compound	symmetry	functional	result	observed
Sr2ZrPbO6	Fm-3m, No. 225	MACE-MPA-0+D3(BJ) (machine-learned potential)	shear modulus (Hill average) 69.11 GPa; Young's modulus (Hill average) 178.4 GPa; elastic constant C11 271.1 GPa; elastic constant C12 77.43 GPa; elastic constant C44 55.01 GPa; highest zone-centre vibration of the computed cell 781.9 cm⁻¹	-
VTaNbC3	Imm2, No. 44	PET-MAD-S 1.6 (machine-learned potential)	shear modulus (Hill average) 156.2 GPa; Young's modulus (Hill average) 383.5 GPa; Poisson's ratio (Hill average) 0.228; longitudinal speed of sound in a polycrystal 6.830 km/s; transverse speed of sound in a polycrystal 4.055 km/s; elastic Debye temperature 610.3 K	-
MgZnSi2O6	R3, No. 146	DFT-PBE	shear modulus (Hill average) 94.48 GPa; Young's modulus (Hill average) 242.0 GPa; elastic constant C11 410.5 GPa; elastic constant C12 142.3 GPa	-
NaLiCu2Hf4Se10	Amm2, No. 38	MACE-MPA-0+D3(BJ) (machine-learned potential)	shear modulus (Hill average) 20.69 GPa; Young's modulus (Hill average) 53.64 GPa; highest zone-centre vibration of the computed cell 220.9 cm⁻¹; Poisson's ratio (Hill average) 0.296; longitudinal speed of sound in a polycrystal 3.171 km/s; transverse speed of sound in a polycrystal 1.707 km/s	-
Si5Ge4Sn	Imm2, No. 44	PET-OMAD-S (machine-learned potential)	shear modulus (Hill average) 39.00 GPa; Young's modulus (Hill average) 99.07 GPa; Poisson's ratio (Hill average) 0.270; Vickers hardness (empirical estimate) 5.888 GPa	-
TaNbSb2O10	P1, No. 1	MACE-MPA-0 (machine-learned potential)	shear modulus (Hill average) 73.80 GPa; Young's modulus (Hill average) 183.3 GPa; highest zone-centre vibration of the computed cell 892.9 cm⁻¹; energy of mixing from NbSbO5 and TaSbO5 in the Cc structure 1.341 meV/atom; Poisson's ratio (Hill average) 0.242; longitudinal speed of sound in a polycrystal 5.763 km/s	-
NaAgLi2S2	P-4m2, No. 115	PET-OMAD-S (machine-learned potential)	shear modulus (Hill average) 13.47 GPa; Young's modulus (Hill average) 36.69 GPa; energy of mixing from NaLiS and AgLiS in the F-43m structure 5.840 meV/atom; Poisson's ratio (Hill average) 0.362; longitudinal speed of sound in a polycrystal 4.418 km/s; transverse speed of sound in a polycrystal 2.055 km/s	-
In3PAsSb	Cm, No. 8	PET-OMat-S (machine-learned potential)	shear modulus (Hill average) 24.34 GPa; Young's modulus (Hill average) 62.14 GPa; Poisson's ratio (Hill average) 0.277; Vickers hardness (empirical estimate) 3.675 GPa	-
In3GaSb3P	Pm	DFT-PBEsol	shear modulus (Hill average) 22.18 GPa; Young's modulus (Hill average) 57.70 GPa; highest zone-centre vibration of the computed cell 282.9 cm⁻¹; energy of mixing from In3GaSb4 and In3GaP4 in the Amm2 structure 40.00 meV/atom; Poisson's ratio (Hill average) 0.301; Vickers hardness (empirical estimate) 3.349 GPa	-
Zr5Be	R32, No. 155	PET-OMAD-S (machine-learned potential)	shear modulus (Hill average) 24.91 GPa; Young's modulus (Hill average) 68.51 GPa; highest zone-centre vibration of the computed cell 396.7 cm⁻¹; Poisson's ratio (Hill average) 0.375; longitudinal speed of sound in a polycrystal 4.435 km/s; transverse speed of sound in a polycrystal 1.981 km/s	-
NaAgBi2O6	R3, No. 146	SevenNet-l3i5 (machine-learned potential)	shear modulus (Hill average) 15.65 GPa; Young's modulus (Hill average) 43.20 GPa; highest zone-centre vibration of the computed cell 490.3 cm⁻¹; Poisson's ratio (Hill average) 0.380; longitudinal speed of sound in a polycrystal 3.385 km/s; transverse speed of sound in a polycrystal 1.490 km/s	-
NiBi2	C2/m, No. 12	SevenNet-0 (machine-learned potential)	shear modulus (Hill average) 9.04 GPa; Young's modulus (Hill average) 25.56 GPa; Poisson's ratio (Hill average) 0.414; longitudinal speed of sound in a polycrystal 2.364 km/s; transverse speed of sound in a polycrystal 0.905 km/s; elastic Debye temperature 106.1 K	-
TaNbW12	Cmmm, No. 65	PET-OMAD-S (machine-learned potential)	shear modulus (Hill average) 106.5 GPa; Young's modulus (Hill average) 282.7 GPa; highest zone-centre vibration of the computed cell 259.2 cm⁻¹; energy of mixing from NbW6 and TaW6 in the Fmmm structure -0.140 meV/atom; Poisson's ratio (Hill average) 0.327; longitudinal speed of sound in a polycrystal 4.741 km/s	-
face-centered cubic Ag	-	SevenNet-l3i5 (machine-learned potential)	shear modulus (Hill average) 21.59 GPa; Young's modulus (Hill average) 60.13 GPa; elastic constant C11 111.1 GPa; elastic constant C12 84.26 GPa; elastic constant C44 29.71 GPa; Poisson's ratio (Hill average) 0.393	shear modulus = 30.3 GPa (293 K, isotropic aggregate), Young's modulus = 82.7 GPa (293 K, isotropic aggregate), C11 = 124 GPa (single crystal, 300 K), C12 = 93 GPa (cubic, single crystal, 298 K, adiabatic), C44 = 46 GPa (single crystal, 300 K), Poisson's ratio = 0.37 (fcc)
hawleyite (CdS)	-	PET-OMAD-S+D3(BJ) (machine-learned potential)	shear modulus (Hill average) 15.47 GPa; Young's modulus (Hill average) 42.98 GPa; elastic constant C11 75.70 GPa; elastic constant C12 59.27 GPa; elastic constant C44 23.60 GPa; Poisson's ratio (Hill average) 0.389	CdS (hexagonal, P63mc): shear modulus = 15 GPa (293 K, polycrystal average from single-crystal data), Young's modulus = 42 GPa (293 K, polycrystal average from single-crystal data), Poisson's ratio = 0.38 (polycrystal, 293 K)
HfW2TiO8	Cmmm, No. 65	PET-MAD-S 1.6 (machine-learned potential)	shear modulus (Hill average) 100.3 GPa; Young's modulus (Hill average) 264.9 GPa; Poisson's ratio (Hill average) 0.321; longitudinal speed of sound in a polycrystal 6.565 km/s; transverse speed of sound in a polycrystal 3.372 km/s; elastic Debye temperature 500.6 K	-
TaNbN2	C2	PET-OMAD-S (machine-learned potential)	shear modulus (Hill average) 192.1 GPa; Young's modulus (Hill average) 476.2 GPa; highest zone-centre vibration of the computed cell 557.1 cm⁻¹; Poisson's ratio (Hill average) 0.239; longitudinal speed of sound in a polycrystal 6.910 km/s; transverse speed of sound in a polycrystal 4.044 km/s	-
WSiC2	R3m, No. 160	PET-OMat-S (machine-learned potential)	shear modulus (Hill average) 79.55 GPa; Young's modulus (Hill average) 212.6 GPa; elastic constant C11 336.9 GPa; elastic constant C12 166.6 GPa; elastic constant C13 121.1 GPa; elastic constant C33 460.7 GPa	-
AlInP2	P-4m2, No. 115	DFT (LDA)	shear modulus (Hill average) 39.49 GPa; Young's modulus (Hill average) 101.8 GPa; energy of mixing from AlP and InP in the F-43m structure 9.368 meV/atom; Poisson's ratio (Hill average) 0.288; longitudinal speed of sound in a polycrystal 5.920 km/s; transverse speed of sound in a polycrystal 3.228 km/s	-
RuNiGe2	Pmn2_1, No. 31	PET-OMat-S (machine-learned potential)	shear modulus (Hill average) 68.72 GPa; Young's modulus (Hill average) 179.8 GPa; Poisson's ratio (Hill average) 0.308; longitudinal speed of sound in a polycrystal 5.320 km/s; transverse speed of sound in a polycrystal 2.801 km/s; elastic Debye temperature 382.8 K	-
Al4GaB7N12	P3m1, No. 156	PET-OMat-S (machine-learned potential)	shear modulus (Hill average) 163.8 GPa; Young's modulus (Hill average) 405.0 GPa; elastic constant C11 464.0 GPa; elastic constant C12 170.1 GPa; elastic constant C13 91.52 GPa; elastic constant C33 679.5 GPa	-
Ba2TiPbO6	P4mm, No. 99	DFT-PBE	shear modulus (Hill average) 63.81 GPa; Young's modulus (Hill average) 158.7 GPa; elastic constant C11 229.1 GPa; elastic constant C12 70.98 GPa; elastic constant C13 62.36 GPa; elastic constant C33 122.9 GPa	-
TlGaTe2	I4/mcm	DFT-PBE	shear modulus (Hill average) 11.70 GPa; Young's modulus (Hill average) 29.69 GPa; elastic constant C11 31.31 GPa; elastic constant C12 15.18 GPa; elastic constant C13 11.56 GPa; elastic constant C33 57.94 GPa	-
Cd4S2TeSe	Pm	DFT-r2SCAN	shear modulus (Hill average) 15.87 GPa; Young's modulus (Hill average) 43.25 GPa; energy of mixing from Cd2SSe and Cd2STe in the Pmn21 structure 4.239 meV/atom; Poisson's ratio (Hill average) 0.362; longitudinal speed of sound in a polycrystal 3.745 km/s; transverse speed of sound in a polycrystal 1.740 km/s	-